First-principles data

1. orthorhombic YInO3(001) slab (Pnma), 10.9 Å film: LDA calculated E_g (direct) 1.887 eV
2. tetragonal MgTl2SiTe4(100) slab (I-42m), 16.7 Å film: HSE calculated E_g (direct) 1.355 eV
3. tetragonal MgC2(100) slab (P4_2/mnm), 15.7 Å film: HSE calculated E_g (direct) 3.810 eV
4. orthorhombic CaPbO3: MS-B86bl calculated E_g (direct) 0.994 eV
5. orthorhombic BaNb2O6 (Pbam): r2SCAN+D3(BJ)-ATM calculated E_g (direct) 3.627 eV [lab value: BaNb2O6 (C2221): band gap 3.84 eV (powder, diffuse reflectance)]
6. trigonal BeTlSbCl6 (P3): rev-vdW-DF2 calculated E_g (direct) 3.641 eV
7. 14H-PbI2 (P3m1): HISS calculated E_g (direct) 3.147 eV [lab value: PbI2 (hexagonal, P-3m1): band gap 2.32 eV (298 K)]
8. Ba2ZnSn (Fm-3m), (110) surface, 11.6 Å film: HSE (remark: doubtful: the gap is so narrow that the bands may be crossed or inverted) calculated E_g (direct) 0.372 eV
9. NaAg2TlSe2 (P-3m1), (11-20) surface, 11.1 Å film: HSE calculated E_g (direct) 1.216 eV
10. rhombohedral InAl4N2P3(11-20) slab (R3m), 3.6 Å film: r2SCAN+rVV10 calculated E_g (direct) 2.275 eV
11. rhombohedral PbSnPo2(11-20) slab (R-3m), 9.2 Å film: HSE calculated E_g (direct) 0.810 eV
12. Cd2ZnSe3 (P31m): HSE calculated E_g (direct) 1.728 eV [lab value: Cd2ZnSe3 (alloy, P63mc): band gap 1.99 eV (295 K, photoluminescence)]
13. rhombohedral BaTiF6(11-20) slab (R-3m), 3.7 Å film: HSE calculated E_g (direct) 7.114 eV
14. BeHgS2 (Pmn21), (010) surface, 15.3 Å film: HISS calculated E_g (direct) 2.532 eV
15. GeTe, (100) film, about 12 Å thick: HSE calculated E_g (direct) 0.754 eV
16. monoclinic AuAsO3(100) slab (C2/m), 4.8 Å film: HSE calculated E_g (direct) 2.396 eV